First-principles data

| Formula | Symmetry | Case | Method | Remark | Result | experiment |
|---|---|---|---|---|---|---|
| tetragonal Co2B | #140 | - | r2SCAN | - | density of states within about 0.2 eV of the Fermi level 0.480 states/eV per atom; spin polarisation near the Fermi level -51.69 %; largest spin moment on one atom 1.438 μB | ordered moment = 0.8 μB (tetragonal CuAl2-type, for Co) |
| orthorhombic Ti3TaC2Si2 | #25 | at p = 6 GPa | PBEsol | doubtful: the average over energy may be far from the value at the Fermi level itself, and can even change the other way | density of states within about 0.2 eV of the Fermi level 0.542 states/eV per atom | - |
| tetragonal Au6CuPd | #139 | - | WC | - | density of states within about 0.2 eV of the Fermi level 0.341 states/eV per atom | - |
| InGa4P2N2Sb | Cm | at 2.5 GPa | mBEEF | - | density of states within about 0.2 eV of the Fermi level 0.105 states/eV per atom | - |